According to r2SCAN meta-GGA, a (110) slab of Mg3MoN4 (C2/m, #12) (11.2 Å film) has a surface energy per unit area of 1.92 J m-2.

According to HSE03+SOC, a (010) slab of ordered Cs0.5Rb0.5InO (Cm, #8) (3.6 Å film) (remark: doubtful: the cells may differ in a second way, such as a distortion that only some of them made, so their differences needn't come from the stated change) has a calculated lowest direct bandgap of 2.112 eV.

According to r2SCAN meta-GGA, an iron-on-chromium substitution (Fe_Cr) in VCr4Al (F-43m, #216) (1 in 16) has an electronic density of states near the Fermi level (within about 0.4 eV) of 0.579 states/eV per atom.

At the DFT (PBEsol) level, a (001) slab of CsHg2InSe4 (I222, #23) (13.8 Å film) shows an ionization potential (IP) of 5.72 eV.

At the HISS level, a thin film exposing the (100) face of Ca3Mg2Zn2 (about 11 Å thick (on the ordered crystal's own axes)) shows a workfunction of 3.16 eV.

According to PBEsol+D3(BJ), a neutral As interstitial in ZnAs2 (I4122) (24-atom cell, As-rich) (remark: doubtful: it includes the strain energy of another functional's geometry) has an E_form of 1.27 eV.

At the r2SCAN+SOC level, Zr2MgTi5Ru4 (I4mm, #107) (close pair) shows an electronic density of states near the Fermi level (within about 0.4 eV) of 0.674 states/eV per atom.

According to EAM (force field), Co3PtCu5 (Fmm2, #42) has a cell volume per atom of 11.6 Å³ per atom.

At the MS-B86bl level, the (110) surface of ZrAuZn2 (F-43m) (11.4 Å film) shows an electronic density of states near the Fermi level (within about 0.2 eV) of 0.362 states/eV per atom.

At the DFT-LDA level, a (100) slab of RbAgHgTe2 (C2/m, #12) (6.9 Å film) shows an EA of 3.51 eV.

At the GW (G₀W₀@HSE06) level, Ti substituting for La in KLaS2 (R-3m) (1 in 7) shows a calculated largest energy gap near the Fermi level of 2.629 eV and a calculated ε(lowest unoccupied) − ε(highest occupied) of 2.629 eV. As measured, KLaS2 (R-3m) has a band gap of 3.82 eV (doped, band edge in photoluminescence excitation).

According to MACE-MPA-0 (machine-learned potential), Cd3Y3Au2Ag (P-62m, #189) has a formation energy per atom of -0.59 eV per atom.

At the DFT-LDA level, the (001) surface of Ti6CrGa5 (Immm) (6.0 Å film) (remark: doubtful: it includes the strain energy of another functional's geometry) shows a surface energy per unit area of 2.00 J m-2.

According to r2SCAN+rVV10, TlPbBr3 (Cmcm, #63) (remark: doubtful: it includes the strain energy of another functional's geometry) has a formation energy per atom of -1.20 eV per atom.

According to r2SCAN meta-GGA, a neutral missing silicon atom (v_Si) (site 3 of 3) in CoSi4 (P3_121, #152) (30-atom cell) (remark: doubtful: the average over energy may be far from the value at the Fermi level itself, and can even change the other way) has an electronic density of states near the Fermi level (within about 0.4 eV) of 0.247 states/eV per atom.

According to DFT (PBEsol), a (10-10) slab of Pd6Sb2P (P-62m, #189) (6.0 Å film) has a workfunction of 4.65 eV.

At the HISS level, a (101) slab of MnCo4 (I4/m, #87) (8.7 Å film) (remark: doubtful) shows a workfunction of 3.91 eV.

According to HSE06 hybrid DFT, ZrSe (I4_1md, #109) has a calculated band gap of 0.19 eV.

At the r2SCAN meta-GGA level, a (100) slab of SrAuP (I4_1md, #109) (4.3 Å film) shows a surface energy per unit area of 0.86 J m-2.

According to HSE06 hybrid DFT, a selenium-on-chlorine substitution (Se_Cl) (site 1 of 2) in CuGaCl2I2 (P1, #1) (1 in 12) has an energy of substitution of 1.84 eV.

At the DFT (PBEsol) level, Fe2RuCo5Ni2 (Cm, #8) shows an electronic density of states near the Fermi level (within about 0.4 eV) of 1.285 states/eV per atom, a spin polarisation near the Fermi level of -17.84 %, a largest local magnetic moment (spin contribution) of 2.331 μB and a ΔH_mix relative to Fe3Co5Ni2 (Cm) and Ru3Co5Ni2 (Cm) of 6.428 meV/atom.

At the HSEsol level, the (110) surface of Mg4La2PtAg (Amm2) (7.8 Å film) (remark: doubtful: it includes the strain energy of another functional's geometry) shows a surface energy per unit area of 1.19 J m-2.

At the r2SCAN meta-GGA level, a tin-on-antimony substitution (Sn_Sb) in MgCuSb (Pnma, #62) (1 in 16) shows a unit cell dimension a of 7.336 Å, a b-axis length of 4.264 Å, a c lattice constant of 7.478 Å, an average of the 9 shortest interatomic distances from the doping site of 2.833 Å and a volumetric strain based on volume per atom of -0.197 %.

According to r2SCAN+rVV10, a (11-20) slab of K4ZnSb2 (R-3m, #166) (8.9 Å film) has an EA of 2.45 eV.

At the PBEsol+DMFT level, a (11-20) slab of Be6NiZn (R-3m, #166) (9.2 Å film) shows a largest local d moment surviving at long times in the paramagnet of 0.042 μB, a maximum short-time (τ = 0) d-shell moment of 0.865 μB and a QP mass enhancement of 1.043.

At the r2SCAN+rVV10 level, the (001) surface of OsSi2 (Cmce) (10.3 Å film) shows a workfunction of 5.04 eV.

According to DFT (PBEsol), TiMn4Sn (F-43m, #216) has a unit cell dimension a of 6.734 Å.

According to DFT (PBEsol), RaSnF6 (R-3, #148) has a unit cell dimension a of 7.559 Å, a c lattice constant of 7.496 Å, a density of 6.160 g/cm^3, an average nearest-neighbour interatomic distance of 2.092 Å and a shortest interatomic distance d_min of 1.983 Å.

At the r2SCAN meta-GGA level, a neutral missing tantalum atom (v_Ta) (site 3 of 3) in ZrTa5C6 (P2/m, #10) (24-atom cell) shows an average outward displacement of the defect's nearest neighbors of 0.068 Å and a displacement d_max of the most displaced host atom of 0.107 Å.

At the DFT (PBEsol) level, ordered Cs0.75K0.25Au (Im-3m, #229) shows a cell volume per atom of 34.7 Å³ per atom.

At the PET-OMat-S (machine-learned potential) level, a (10-10) slab of BaSr2Ag6 (P6/mmm, #191) (14.2 Å film) shows a surface energy per unit area of 0.57 J m-2.

At the MS0 level, a (110) slab of Ba4SrAu (P2_1/m, #11) (10.6 Å film) (remark: doubtful: it includes the strain energy of another functional's geometry) shows a surface energy per unit area of 0.29 J m-2.